First-principles data

Ga$_2$AlLi$_3$O$_6$ in Cm; DD-r²SCANH; computed max. energy gap near E$_F$ 4.499 eV; computed electronic gap between occupied and empty levels 4.499 eV
ordered CdS$_{0.375}$Se$_{0.375}$Te$_{0.25}$ in Pm, neutral S on the Te site ($\mathrm{S_{Te}}$) (site 2 of 2), 32-site supercell; r²SCANh; computed max. energy gap near E$_F$ 1.493 eV; computed electronic gap between occupied and empty levels 1.493 eV
double perovskite NbAlSr$_2$O$_6$, Pt-on-Nb substitution ($\mathrm{Pt_{Nb}}$), 1 out of 4; DD-PBE0; computed max. energy gap near E$_F$ 2.935 eV; computed electronic gap between occupied and empty levels 1.286 eV; net μ$_{spin}$ per cell 1 μB; largest on-site spin moment 0.438 μB
SnSr$_2$O$_4$ in Cmce, Bi-on-Sr substitution ($\mathrm{Bi_{Sr}}$), 1 out of 8; HSE06 hybrid DFT; computed max. energy gap near E$_F$ 3.812 eV; computed electronic gap between occupied and empty levels 0.000 eV; vs experiment: undoped SnSr2O4 (Cmce): optical gap = 4.6 eV (roughly, at an unstated temperature, by optical absorption)
MgBaSiS$_4$ in P2$_1$/m, neutral S interstitial ($\mathrm{S_{i}}$), 28-site supercell; DD-r²SCANH; computed max. energy gap near E$_F$ 4.716 eV; computed electronic gap between occupied and empty levels 4.716 eV
ZnCd$_5$Se$_5$Te in P3, neutral Te on the Cd site ($\mathrm{Te_{Cd}}$) (site 2 of 3), 36-site supercell; r2SCAN meta-GGA; computed max. energy gap near E$_F$ 0.840 eV; computed electronic gap between occupied and empty levels 0.840 eV
CrRbCl$_3$ in C2/c, Sb-on-Cr substitution ($\mathrm{Sb_{Cr}}$) (site 2 of 2), 1 out of 8; r2SCAN meta-GGA (remark: not the ground state); computed max. energy gap near E$_F$ 0.963 eV; computed electronic gap between occupied and empty levels 0.963 eV
HgCd$_2$S$_2$Se in I-4m2, Br-on-S substitution ($\mathrm{Br_{S}}$), 1 out of 10; HSE06 hybrid DFT; computed max. energy gap near E$_F$ 1.166 eV; computed electronic gap between occupied and empty levels 0.000 eV
ordered Mg$_{0.5}$Cd$_{0.5}$In$_2$O$_4$ in C2/m, neutral In vacancy ($\mathrm{V_{In}}$) (4-fold site), 28-site supercell; RS-DDH (remark: doubtful); computed max. energy gap near E$_F$ 0.994 eV
Sn2Sb2STe4 in P-3m1, Ge substituting for Sb, 1 in 8; HSE06 hybrid DFT; computed max. energy gap near E$_F$ 0.324 eV; computed electronic gap between occupied and empty levels 0.000 eV
TiSiC$_2$ in P-4m2, neutral Ti on the Si site ($\mathrm{Ti_{Si}}$), 32-site supercell; CAM-B3LYP; computed max. energy gap near E$_F$ 4.213 eV; computed electronic gap between occupied and empty levels 4.213 eV
Sb2STe2 in P-1, neutral S-on-Sb antisite (next to 2 S and 4 Te), 30-atom cell; vdW-DF; computed max. energy gap near E$_F$ 0.246 eV; computed electronic gap between occupied and empty levels 0.000 eV